Formula & Symmetry & System & Theory & Remark & Result & measured \\
\hline
La3As2O & Immm & - & SevenNet-0 (machine-learned potential) & - & formation energy -1.89 eV/atom & - \\
NbMo2Pt & P4/mmm & - & AM05 & - & density of states within about 0.2 eV of the Fermi level 1.020 states/eV per atom; mean Fermi velocity 4.951 10⁵ m/s & - \\
In3AuSb4 & I-42m & - & vdW-DF & - & volume 37.7 Å³/atom & - \\
In4NSb2As & Pm & - & GGA-PBEsol & - & formation energy 0.05 eV/atom & - \\
3R-GaSe & - & +2.4% uniaxial strain along [1-100], other dimensions held & rev-vdW-DF2 & - & energy relative to the unstrained cell 3.871 meV/atom; uniaxial stress, positive in tension 2.054 GPa & - \\
In4NP2As & Pmm2 & - & HSE06 hybrid DFT & - & calculated band gap 0.28 eV & - \\
scheelite-type BaMoO4 & - & - & GGA-PBEsol & without LO-TO splitting & highest zone-center phonon frequency 886 cm-1 & highest zone-centre phonon = 892 cm⁻¹ (spontaneous Raman) \\
Ba2LaRuO6 & R-3 & +0.75% biaxial strain in the (0001) plane & HLE17 & not the ground state & largest spin moment on one atom 2.127 μB & unstrained Ba2LaRuO6 (P-1): ordered moment = 1.96 μB (powder, for Ru, neutron diffraction) \\